DFT results

- SrAu2GeO4 (I222, #23): DFT-PBEsol median optical transition energy E_med 5.027 eV
- Zr2TiBi (Cmcm, #63), -2.25% uniaxial strain along [001]: DFT-PBEsol mean atomic volume 21.7 Å3/atom
- CaPS3 (R-3, #148): r2SCAN+D3(BJ) hole eff. mass (directional harmonic avg.) 1.465 m₀
- InB3NP3 (Pm, #6), at 6 GPa: DFT-PBEsol (remark: doubtful) n(589 nm) 3.436, optical constant k at λ = 589 nm 1.792
- ordered Sn0.5Ge0.5Si2N4 (Pm, #6), -0.5% uniaxial strain along [100]: HSE06@PBE theoretical direct gap Eg,dir 4.377 eV
- ordered KAl0.5Ga0.5Se2 (P1, #1): r2SCAN-L me* 0.35 m₀
- IrSbP (P21/c): hybrid DFT (HSE06) min. Ir–1NN distance 2.346 Å, longest Ir bond length in the first coordination shell 2.823 Å
- Co2InAg3Ru4 (Amm2, #38): DFT (r2SCAN) crystallographic density Dx 10.47 g/cm^3, mean nearest-neighbor separation 2.659 Å, cell parameter a 3.985 Å, b lattice parameter 3.984 Å, lattice parameter c 19.19 Å, ⟨dNN⟩ (Ru site, 13-fold coordination) 2.787 Å
- K7Au5Sb4O16 (P2, #3): r2SCANh theoretical electronic band gap 2.13 eV
- ScGe2 (Cmcm, #63), +3.38% shear strain between [100] and [001]: hybrid DFT (HSE06) theoretical electronic band gap 0.00 eV; vs measured: unstrained ScGe2 (Cmcm): band gap = 0 eV (a metal, no gap)
- FeCo10Ni (Pmm2, #25), at 15 GPa: DFT-PBEsol mean atomic volume 9.9 Å3/atom
- Na2PbHfSe4 (P2/m, #10): DFT-PBEsol (remark: doubtful) me* 0.48 m₀
- PtZn8 (I4/mmm, #139): DFT-PBEsol average DOS within approximately ±0.2 eV of the Fermi level 0.257 states/eV per atom
- Mo2WIr3AlGe2 (Pm, #6): DFT (r2SCAN) average DOS within approximately ±0.2 eV of the Fermi level 0.886 states/eV per atom
- FeCoPI, ultrathin sheet, +1% biaxial strain in its plane: DFT (LDA) average DOS within approximately ±0.2 eV of the Fermi level 0.549 states/eV per atom
- Sr2Pt3CuSn4 (P-4m2): PET-OMat-S (machine-learned potential) mean atomic volume 23.6 Å3/atom
- InB2 (P6/mmm): AM05 average DOS within approximately ±0.2 eV of the Fermi level 0.271 states/eV per atom, average Fermi velocity 12.80 10⁵ m/s
- IrSi (P21/c, #14), +2.4% biaxial strain in the (001) plane: PET-OMat-S (machine-learned potential) strain energy 15.10 meV per atom, half-trace of the in-plane stress tensor (compression negative) 6.874 GPa
- Na2ScH5 (P4/mmm, #123): DFT (LDA) hole eff. mass (directional harmonic avg.) 0.732 m₀
- Ni3In2Bi (P6/mmm, #191), P6/mmm order with 67% unlike pairs: DFT-PBEsol (remark: doubtful: a label or description may not fit the structure that was computed) average DOS within approximately ±0.4 eV of the Fermi level 0.668 states/eV per atom, configurational energy (P-6m2 ordering taken as zero) 17.92 meV per atom
- V2NbGa2 (P4/mbm, #127): PET-OMat-S (machine-learned potential) (remark: without LO-TO splitting) maximum zone-center phonon frequency (no LO-TO splitting) 330 cm^-1
- Os2BC3 (Fmm2, #42): DFT (r2SCAN) mean atomic volume 9.9 Å3/atom
- LiNi2As2 (I4/mmm, #139): PBEsol+DMFT theoretical electronic band gap 0.00 eV
- Cu2CrGaO4 (P-3m1), spins up-up-down: N12 magnetic moment per atom 0.12 μ_B/atom